{"compound": "Ga2Al2As3P", "space_group": "Pm, monoclinic", "system": "substitutional Zn impurity at the Ga site (next to 2 As and 2 P), 1-in-8 replacement", "method": "PBEsol", "lattice constant a [Å]": 6.540, "unit-cell parameter b [Å]": 3.940, "cell length c [Å]": 6.853, "doped-site bond distance d_avg, averaged over the 4 nearest neighbours [Å]": 2.408, "change in average atomic volume [%]": -0.301}
{"compound": "Al5GaN6", "space_group": "P31m", "system": "Zn substituting for Al (site 2 of 2), 20% Zn", "method": "PBE", "remark": "doubtful", "total magnetization of the cell [Bohr magnetons]": 0.102, "largest atomic spin magnetic moment [Bohr magnetons]": 0.017}
{"compound": "NbVCO", "space_group": "R3m, rhombohedral", "method": "MACE-MPA-0 (machine-learned potential)", "remark": "doubtful: it relaxed to a cell whose proportions differ from the given one's by over 8%", "lowest zone-center optical phonon frequency (negative if imaginary) [cm^-1]": 118.9}
{"compound": "BeNi", "space_group": "Pm-3m", "system": "(110) surface, 9.1 Å film", "method": "PBEsol", "work function Φ [eV]": 5.24}
{"compound": "tetragonal copper cadmium germanium selenide (100) surface", "system": "14.3-Å-thick slab", "measured": "bulk Cu2CdGeSe4 (tetragonal stannite, I-42m): band gap = 1.2 eV (single crystal, 300 K, optical absorption)", "method": "HSE06", "computed direct gap Eg,dir [eV]": 1.466}
{"compound": "Mg2TiGeO6", "space_group": "R3, rhombohedral", "system": "substitutional Ga impurity at the Ge site, 1-in-4 replacement", "method": "vdW-DF", "total magnetization of the cell [Bohr magnetons]": 0.995, "largest atomic spin magnetic moment [Bohr magnetons]": 0.105}
{"compound": "Ge5SiC2", "space_group": "P3m1", "system": "neutral C vacancy (site 2 of 2), 32-atom cell", "method": "PBE", "D(E) averaged from about 0.4 eV below to about 0.4 eV above EF [states/eV per atom]": 0.197}
{"compound": "Ti2AlN", "space_group": "P63/mmc", "method": "PET-OMat-S (machine-learned potential)", "V/N [Å³/atom]": 13.3}
{"compound": "NbOI2 (niobium oxydiiodide)", "space_group": "C2, monoclinic", "system": "freestanding sheet, 1 monolayer", "method": "PBE+D3(BJ)", "ionization potential (IP) [eV]": 5.24}
{"compound": "InGaAsBi", "space_group": "R3m, rhombohedral", "method": "PET-OMat-S (machine-learned potential)", "V/N [Å³/atom]": 31.6}
{"compound": "Mo3NbS4Se4", "space_group": "P3m1, trigonal", "system": "substitutional Br impurity at the Se site (site 1 of 4), 1-in-12 replacement", "method": "PET-OMAD-S (machine-learned potential)", "remark": "doubtful: it includes the strain energy of another functional's geometry", "substitution energy E_sub [eV]": 0.70}
{"compound": "Li2AgSn", "space_group": "Fm-3m, cubic", "measured": "volume = 17.68 Å³/atom (diffraction)", "method": "LDA", "V/N [Å³/atom]": 15.7}
{"compound": "Mg6SeSTe4", "space_group": "C2/m, monoclinic", "method": "PBE", "computed band gap [eV]": 0.44}
{"compound": "NaLiZn3Te4", "space_group": "P-43m, cubic", "method": "rSCAN", "heat of formation [eV per atom]": -0.65}
{"compound": "Ti4Co3IrSb4", "space_group": "P-43m", "method": "PBEsol", "computed band gap [eV]": 0.81}
{"compound": "CdZnO2 (010) surface", "space_group": "Pmc21, orthorhombic", "system": "6.0-Å-thick slab", "method": "PBEsol", "E_vac − E_CBM [eV]": 5.04}
{"compound": "MoAs (molybdenum monoarsenide)", "space_group": "P63/mmc, hexagonal", "system": "neutral Mo monovacancy (site 2 of 2), cell size N_atoms = 32", "method": "r²SCAN", "D(E) averaged from about 0.4 eV below to about 0.4 eV above EF [states/eV per atom]": 0.460}
{"compound": "AgCu6", "space_group": "C2/m, monoclinic", "method": "PET-OMAD-S (machine-learned potential)", "lowest zone-center optical phonon frequency (negative if imaginary) [cm^-1]": 105.2}
{"compound": "SnGe2Si3N8", "space_group": "C2", "system": "In substituting for Si (site 1 of 2), 1 in 6", "method": "PBEsol", "lattice constant a [Å]": 9.702, "unit-cell parameter b [Å]": 6.861, "cell length c [Å]": 6.879, "doped-site bond distance d_avg, averaged over the 4 nearest neighbours [Å]": 2.084, "change in average atomic volume [%]": 4.548}
{"compound": "matlockite PbFCl", "system": "neutral native Pb interstitial, cell size N_atoms = 24", "method": "PBE", "largest displacement magnitude among host-lattice atoms [Å]": 0.644}
{"compound": "Ni2TlSe2", "space_group": "I4/mmm, tetragonal", "method": "r²SCAN+rVV10", "D(E) averaged from about 0.2 eV below to about 0.2 eV above EF [states/eV per atom]": 0.912}
{"compound": "CoNi", "space_group": "P-6m2, hexagonal", "system": "substitutional Ir impurity at the Co site, 1-in-18 replacement", "method": "MACE-MPA-0 (machine-learned potential)", "substitution energy E_sub [eV]": 0.19}
{"compound": "AlZn", "space_group": "P-6m2", "method": "PBEsol", "lattice constant a [Å]": 2.794, "cell length c [Å]": 4.572}
{"compound": "H4SnN2F2", "space_group": "C2/m, monoclinic", "method": "r²SCAN", "remark": "doubtful", "hole eff. mass (directional harmonic avg.) [m₀]": 0.974}
{"compound": "Hf2TiN3", "space_group": "C2/m, monoclinic", "method": "PBEsol", "lattice constant a [Å]": 13.62, "unit-cell parameter b [Å]": 3.124, "cell length c [Å]": 6.233, "mass density [g cm⁻³]": 11.51, "mean nearest-neighbour (NN) spacing [Å]": 2.168, "∠(a, c) of the conventional cell [°]": 103.4}
{"compound": "PbSi4Ge5 (100) surface", "space_group": "I-4m2, tetragonal", "system": "6.1-Å-thick slab", "method": "AM05", "remark": "doubtful: the cells may differ in a second way, such as a distortion that only some of them made, so their differences needn't come from the stated change", "D(E) averaged from about 0.2 eV below to about 0.2 eV above EF [states/eV per atom]": 0.279}
{"compound": "YScInN3", "space_group": "Pmmm", "system": "neutral Y interstitial, 24-atom cell", "method": "PBE", "largest displacement magnitude among host-lattice atoms [Å]": 1.612}
{"compound": "trigonal Te", "space_group": "P3221", "system": "(0001) surface, 17.9 Å film", "measured": "bulk Te (P3121): band gap = 0.33 eV (0 K)", "method": "HSE06", "computed band gap [eV]": 0.00}
{"compound": "NbSi2 (niobium disilicide)", "space_group": "P3212, trigonal", "method": "RPBE", "D(E) averaged from about 0.4 eV below to about 0.4 eV above EF [states/eV per atom]": 0.318}
{"compound": "fluorite-type CoSi2", "space_group": "Fm-3m", "method": "rev-vdW-DF2", "D(E) averaged from about 0.4 eV below to about 0.4 eV above EF [states/eV per atom]": 0.350}
{"compound": "WReS4", "space_group": "Cm, monoclinic", "method": "optB88-vdW", "D(E) averaged from about 0.2 eV below to about 0.2 eV above EF [states/eV per atom]": 0.485}
{"compound": "Ta2NbSi6 (001) surface", "space_group": "C222, orthorhombic", "system": "13.1-Å-thick slab", "method": "PBE", "D(E) averaged from about 0.2 eV below to about 0.2 eV above EF [states/eV per atom]": 0.650}